DFT results

| Crystal | Space group | Case | Functional | Remark | Result | measured |
|---|---|---|---|---|---|---|
| orthorhombic Y3Cu4Ge4 | Immm | uniaxially strained by -1.5% along [001] | DFT (PBEsol) | - | energy relative to the unstrained cell 2.500 meV/atom; uniaxial stress, positive in tension -3.199 GPa | - |
| tetragonal TiNbSb | P4/nmm | - | HISS | - | density of states within about 0.2 eV of the Fermi level 0.348 states/eV per atom | - |
| Ti2CoPd2Si4 | P-3m1 | +0.8% uniaxial strain along [11-20] | DFT (PBEsol) | - | volume 15 Å³ per atom | - |
| fergusonite LaNbO4 | C2/c | - | HISS | - | volume 14 Å³ per atom | volume = 13.85 Å³/atom (diffraction) |
| monoclinic Sn3Pb3S2Te4 | Pm | uniaxially strained by -0.5% along [100] | N12 | - | energy relative to the unstrained cell 0.106 meV/atom; uniaxial stress, positive in tension -0.194 GPa | - |
| W2Au10Zn3Pd | Amm2 | - | DFT (PBEsol) | - | volume 16 Å³ per atom | - |
| Al6N3P2As | Pmm2 | at 16 GPa | TPSS | - | density of states within about 0.4 eV of the Fermi level 0.108 states/eV per atom | - |
| rock-salt plutonium arsenide | - | - | MACE-MPA-0 (machine-learned potential) | - | longitudinal speed of sound in a polycrystal 3.561 km/s; transverse speed of sound in a polycrystal 2.094 km/s; elastic Debye temperature 235.8 K | - |
| trigonal IrGe4 | P3121 | - | vdW-DF-cx | - | density of states within about 0.4 eV of the Fermi level 0.232 states/eV per atom | - |
| MoW3S7Te | P3m1 | - | HSE06+D3(BJ) | doubtful: it includes the strain energy of another functional's geometry | formation energy -0.9 eV per atom | - |
| trigonal Pb3SSe2 | P-3m1 | +1.5% (0001) biaxial strain | DFT (r2SCAN) | - | energy relative to the unstrained cell 2.968 meV/atom; mean in-plane stress, positive in tension 1.121 GPa | - |
| trigonal BaAt2 | P-3m1 | - | DFT (LDA) | - | calculated band gap 2.8 eV | - |
| NbFeIrNi | Pmmm | spins parallel | DFT (LDA) | - | density of states within about 0.4 eV of the Fermi level 0.711 states/eV per atom; spin polarisation near the Fermi level -33.10 %; largest spin moment on one atom 1.630 μB | - |
| tetragonal Ta7Ru | I4/mmm | - | PET-OMat-S (machine-learned potential) | - | volume 18 Å³ per atom | - |
| cubic CsRbCdNiF6 | F-43m | in the ferromagnetic phase | DFT (LDA) | doubtful: it includes the strain energy of another functional's geometry | formation energy -2.4 eV per atom | - |
| TaCrW2C3 | R3m | - | DFT (PBEsol) | - | density of states within about 0.2 eV of the Fermi level 0.547 states/eV per atom | - |